First-principles data

strontium titanium oxide (space group #148), (101̄0) plane strained biaxially by +3% by vdW-DF-cx => volume per atom 13.7 Å^3/atom; vs measured: unstrained SrTiO3 (Pm-3m): volume = 11.91 Å³/atom (diffraction)
Au1 In1 S2 (space group #166), -1% axial strain in the [0001] direction by PET-MAD-S 1.6+D3(BJ) (machine-learned potential) => volume per atom 23.3 Å^3/atom
Al1 Nb1 (space group #187) by r²SCAN => volume per atom 17.2 Å^3/atom
ordered CdS₀.₅Te₀.₅ (space group #160) by Stillinger-Weber (force field) => volume per atom 29.1 Å^3/atom
InGeSb (space group P3m1) by vdW-DF3-opt1 => volume per atom 25.6 Å^3/atom
Bi1 F6 Hg1 Li1 (space group #143) by SevenNet-0 (machine-learned potential) => volume per atom 12.9 Å^3/atom
zinc germanate (space group #74) by rigid-ion Morse (force field) => volume per atom 10.2 Å^3/atom; vs measured: Zn2GeO4 (R-3): volume = 13.41 Å³/atom (diffraction)
NaIrS2 (space group R3m) by DFT-LDA => volume per atom 17.4 Å^3/atom
Ca1 F6 W1 (space group #225) by PET-MAD-S 1.6 (machine-learned potential) => volume per atom 18.9 Å^3/atom
Ag2 Mg1 S4 Sn1 (space group #111), (001) plane strained biaxially by -3% by r²SCAN => volume per atom 23.4 Å^3/atom
niggliite (PtSn) by DFT-LDA => volume per atom 19.5 Å^3/atom; vs measured: volume = 19.78 Å³/atom (diffraction)
ε-InSe (space group P-6m2), +1.5% uniaxial strain along [11-20] by r2SCAN+rVV10 => volume per atom 29.6 Å^3/atom
cubic perovskite magnesium metastannate by rigid-ion Morse (force field) => volume per atom 12.8 Å^3/atom
NaLuS2 (space group R-3m) by PET-OMat-S (machine-learned potential) => volume per atom 22.0 Å^3/atom; vs measured: volume = 21.69 Å³/atom (300 K, diffraction)
HgSnZn2Te4 (space group I-4) by DFT-LDA => volume per atom 31.8 Å^3/atom
ScInN2 (space group P-4m2), -0.75% uniaxial strain along [001] by SevenNet-l3i5 (machine-learned potential) => volume per atom 15.2 Å^3/atom